{"formula": "NiIn3", "sg": "P42/mnm", "case": "(111) surface", "xc": "RPBE", "remark": "relaxed again to a volume 8% larger than its try's", "H adsorption energy (RPBE) [eV]": 0.11}
{"formula": "C-type yttrium oxide(111) surface", "xc": "r2SCAN", "E_ad (intact H₂, r2SCAN) [eV]": -0.12}
{"formula": "type-I clathrate germanium(310) surface", "xc": "r2SCAN", "remark": "perhaps lowered by a distortion", "surface energy [J m⁻²]": 1.01, "observed": "Ge (Fd-3m): surface energy 1.06 J/m² ({111} implied)"}
{"formula": "cubic ZrOSe", "sg": "P2₁3, No. 198", "xc": "r2SCAN", "K_0 [GPa]": 133}
{"formula": "monoclinic AgIrNd₂", "sg": "P2₁/m, No. 11", "xc": "r2SCAN", "ρ_calc [g cm⁻³]": 9.85, "E_hull (compound itself excluded from the hull) [meV/atom]": -5, "electronic density of states at the Fermi level N(E_F) [per eV per atom]": 0.69}
{"formula": "MnPd5Cd4", "sg": "P2/m", "xc": "r2SCAN", "ΔH_f [eV per atom]": -0.46}
{"formula": "Ni4TlPb4Bi8", "sg": "Pm", "case": "(10-1) surface, no spin", "xc": "r2SCAN", "surface energy [J m⁻²]": 0.15}
{"formula": "orthorhombic SnCaRb₂O₄", "sg": "Pnnm, No. 58", "xc": "HSE06", "calculated band gap E_g [eV]": 3.98}
{"formula": "B1 magnesium telluride", "xc": "r2SCAN+rVV10", "atomic volume [Å3/atom]": 26.1, "observed": "MgTe (P63mc): volume 33.00 Å³/atom (diffraction)"}
{"formula": "triclinic phosphorus pentasulfide (P₄S₁₀)", "sg": "P1̄, No. 2", "xc": "HSE06", "calculated direct gap E_g^dir [eV]": 3.43}
{"formula": "monoclinic Sn₃Cu₃Ir₄Zr₄Sc₃Sb₄(111̄) surface", "sg": "C2, No. 5", "xc": "r2SCAN", "remark": "may be polar", "surface energy [J m⁻²]": 1.71}
{"formula": "Sc5As2Se", "sg": "P4/nmm", "xc": "r2SCAN", "average surface energy of the equilibrium crystal shape [J m⁻²]": 0.70, "Wulff area fraction of the main facet family [%]": 52, "flatness of the equilibrium crystal shape": 2.25, "particle elongation (Gibbs–Wulff construction)": 1, "Wulff crystal sphericity": 0.80, "E_f of a 5 nm nanoparticle [eV per atom]": -1.144}
{"formula": "monoclinic V₄HfO₁₂", "sg": "P2₁, No. 4", "xc": "HSE06", "net magnetic moment μ [Bohr magnetons per atom]": 0.00}
{"formula": "triclinic Ni₈OSe₁₅", "sg": "P1, No. 1", "xc": "HSEsol", "net magnetic moment μ [Bohr magnetons per atom]": 0.00}
{"formula": "Ir6ZnAl5", "sg": "P4/mmm", "xc": "r2SCAN", "ΔH_f [eV per atom]": -0.94}
{"formula": "Ta2NiRu", "sg": "Cmcm", "xc": "r2SCAN", "ρ_calc [g cm⁻³]": 14.43, "E_hull (compound itself excluded from the hull) [meV/atom]": 107, "atomisation energy per atom [eV per atom]": 6.97, "electronic density of states at the Fermi level N(E_F) [per eV per atom]": 0.82}